When manganese thiophosphate [R-3] is calculated with r²SCAN+rVV10, the volume is 20.3 Å³ per atom.
We ran r2SCAN on DyNbO4 [C2/c] and found that its hole mass (at 22° from the normal to the ab plane) is 1.3 m_e, its hole mass (at 2° from [10−1]) is 2.2 m_e and its hole mass (along b) is 7.3 m_e.
We ran r²SCAN+rVV10 on Ba8SbP4 [F-43m] and found that its mean Bader charge (Ba) is 1.25 e, its mean Bader charge (Sb) is -1.94 e and its mean Bader charge (P) is -1.92 e.
When AcPaSi2O8 [I-4m2] is calculated with r2SCAN, the r2SCAN gap without the coupling is 2.95 eV.
When Mg2Zr2Ag [I4/mmm] is calculated with r2SCAN, the elastic constant (C11) is 120 GPa, the elastic constant (C12) is 32.0 GPa, the elastic constant (C13) is 54.7 GPa, the elastic constant (C33) is 107 GPa, the elastic constant (C44) is 57.5 GPa and the elastic constant (C66) is 17.7 GPa.
When Rh3Pd2Pt3 [C2/m] is calculated with r2SCAN, the resistivity times mean free path along worst axis is 7.06 ×10⁻¹⁶ Ω m² and the spin polarisation of current is -2 %.
As measured, TlSbP2S6 (P21) has a band gap of 2.34 eV (powder, diffuse reflectance). We ran HSE06 on TlSbP2S6 [P21] and found that its calculated band gap is 2.63 eV.
We ran r2SCAN on zinc orthogermanate [P4122] and found that its distance to the next valence band is 0.00 eV.
When Pr4V5Si4O22 [P-1] is calculated with r²SCAN+U, the elastic constant (C24) is 4.6 GPa, the elastic constant (C25) is 3.4 GPa, the elastic constant (C26) is 0.9 GPa, the elastic constant (C34) is 2.4 GPa, the elastic constant (C35) is 0.2 GPa and the elastic constant (C36) is -0.4 GPa.
We ran r2SCAN on MgInAlO4 [P4122] and found that its nearest neighbours (Al–O) is 1.80 Å, its nearest neighbours (Mg–O) is 2.06 Å and its nearest neighbours (In–O) is 2.13 Å.
We ran HSE06 on Ba2Nb3WO12 [R-3m] and found that its calculated least direct gap is 1.42 eV.
We ran r2SCAN on Sc2CS [P63/mmc] and found that its electrons per atom (filled shells, Sc 3d) is 1.7, its electrons per atom (filled shells, C 2p) is 3.6, its band centre from the Fermi level (filled shells, C 2p) is -1.66 eV, its electrons per atom (filled shells, S 3p) is 4.8 and its band centre from the Fermi level (filled shells, S 3p) is -3.80 eV.